- rutile SnO2, at 10 GPa: PET-OMat-S (machine-learned potential) mean atomic volume 12 A^3/atom; vs observed: SnO2 (P42/mnm) at ambient pressure: volume 11.92 Å³/atom (diffraction)
- In3BNSb3 (R3m): PET-OMat-S (machine-learned potential) mean atomic volume 26 A^3/atom
- Mg4LaZn (P4/mmm): WC mean atomic volume 23 A^3/atom
- Zr3S2Se4 (P-3m1): r2SCAN+D3(BJ) mean atomic volume 25 A^3/atom
- zinc-blende BeSe (F-43m): GFN1-xTB (tight binding) mean atomic volume 17 A^3/atom
- MgIn2Sc3Cu6 (Immm): PET-OMat-S (machine-learned potential) mean atomic volume 16 A^3/atom
- Ru2Pt3 (R-3m), +1.6% biaxial strain in the (0001) plane: GGA-PBEsol mean atomic volume 15 A^3/atom
- CdCu3O4 (R3m): GGA-PBEsol mean atomic volume 12 A^3/atom